CHGNet 0.3.0 (machine-learned potential) run on A15 V3Sn in Pm-3n, +1% biaxial strain in the (001) plane finished: cell volume per atom = 15.4 Å^3/atom; vs expt.: unstrained V3Sn (Pm-3n): volume = 15.35 Å³/atom (diffraction)
rev-vdW-DF2 run on rhombohedral gallium(II) sulfide in R3m, biaxially strained by -1.5% in the (0001) plane finished: cell volume per atom = 21.2 Å^3/atom; vs expt.: unstrained GaS (P63/mmc): volume = 21.57 Å³/atom (diffraction)
GGA-PBEsol run on trigonal AlB7N8 in P3m1, biaxially strained by -1% in the (0001) plane finished: cell volume per atom = 6.3 Å^3/atom
MACE-MPA-0 (machine-learned potential) run on orthorhombic TiPdAg2 in Pmmn finished: cell volume per atom = 16.7 Å^3/atom
MACE-MPA-0+D3(BJ) (machine-learned potential) run on tetragonal TiSnO4 in I4_1md finished: cell volume per atom = 11.4 Å^3/atom
PET-OMat-S (machine-learned potential) run on tetragonal IrPtNi2Ge2 in P4mm finished: cell volume per atom = 13.7 Å^3/atom
GGA-PBEsol run on YScIn2N4 in I4/mmm, at 4 GPa finished: cell volume per atom = 12.5 Å^3/atom
PBEsol+D3 run on MgCaTe2 in P4/mmm finished: cell volume per atom = 28.5 Å^3/atom
rev-vdW-DF2 run on 2H-molybdenum ditelluride in P6_3/mmc, biaxially strained by -1% in the (0001) plane finished: cell volume per atom = 25.2 Å^3/atom; vs expt.: unstrained MoTe2 (P63/mmc): volume = 24.96 Å³/atom (diffraction)
MACE-MPA-0 (machine-learned potential) run on rhombohedral Sr2PdCu in R3m finished: cell volume per atom = 32.9 Å^3/atom
SevenNet-0 (machine-learned potential) run on orthorhombic zirconium germanate in Cmmm finished: cell volume per atom = 11.5 Å^3/atom; vs expt.: ZrGeO4 (I41/a): volume = 10.41 Å³/atom (diffraction)
MACE-MPA-0 (machine-learned potential) run on Mo2TiSi3 in Amm2, -0.75% uniaxial strain along [010] finished: cell volume per atom = 14.1 Å^3/atom
non-SCC DFTB (tight binding) run on wurtzite boron nitride, biaxially strained by -1% in the (11-20) plane finished: cell volume per atom = 6.3 Å^3/atom; vs expt.: unstrained BN (F-43m): volume = 5.91 Å³/atom (diffraction)
GGA-PBEsol run on MoZn5 in Cmmm finished: cell volume per atom = 13.8 Å^3/atom
r²SCAN run on cubic La6LuScO2 in Fm-3m, biaxially strained by -0.5% in the (001) plane finished: cell volume per atom = 27.1 Å^3/atom
optPBE-vdW run on rhombohedral MgCd2Zn2O5 in R3m, biaxially strained by +2% in the (10-10) plane finished: cell volume per atom = 14.4 Å^3/atom